Simulation summary

Q: What does HSE06 give for Sr12BiTa7O32 in P1, no. 1?
A: The calculated electronic band gap is 3.68 eV.

Q: What does GW (G0W0@r2SCAN) give for Rb2LiTaO4 in C222_1, no. 20?
A: The calculated electronic band gap is 6.52 eV.

Task: estimate the r2SCAN result for RaScO3 in Pm-3m, no. 221.
Answer: calculated electronic band gap 0.00 eV

Q: What does HSE06 give for Ge2Si in Imma, no. 74?
A: The calculated electronic band gap is 0.97 eV.

Task: estimate the DD-r2SCANH with spin-orbit coupling result for RbNbSe2 in P63/mmc.
Answer: calculated electronic band gap 1.23 eV

Q: What does HSE06 give for KSb4I12Br7Cl24 in P1, no. 1?
A: The calculated electronic band gap is 1.28 eV.

Task: estimate the HSE06 result for SrCu2GeSe4 in P3_121, no. 152.
Answer: calculated electronic band gap 1.61 eV

Task: estimate the HSE06 result for K8Na7MoC16 in Pm, no. 6.
Answer: calculated electronic band gap 1.17 eV

Q: What does DD-r2SCANH with spin-orbit coupling give for TaPtAl in F-43m, no. 216?
A: The calculated electronic band gap is 0.93 eV.

Q: What does r2SCAN give for TiNi5Te2 in I4/mmm, no. 139?
A: The calculated electronic band gap is 0.00 eV.

Task: estimate the HSE06 result for LaMgAgAs2 in P3m1.
Answer: calculated electronic band gap 1.16 eV

Q: What does HSE06 give for La4Mg3W3O18 in P-3, no. 147?
A: The calculated electronic band gap is 4.08 eV.

Task: estimate the r2SCAN+rVV10 result for Ca2CdS3 in P-3m1, no. 164.
Answer: calculated electronic band gap 3.11 eV

Task: estimate the G0W0 with spin-orbit coupling result for orthorhombic ZnGeN2 in Pna2_1, no. 33.
Answer: calculated electronic band gap 3.45 eV
Experimentally, it has a band gap of 3.2 eV (powder, diffuse reflectance at room temperature).

Task: estimate the DD-RSH-CAM with spin-orbit coupling result for ordered ZnTe0.8Se0.2 in P3m1, no. 156.
Answer: calculated electronic band gap 1.65 eV

Q: What does HSE06 give for Li2MgO2 in P4_2/nmc, no. 137?
A: The calculated electronic band gap is 5.83 eV.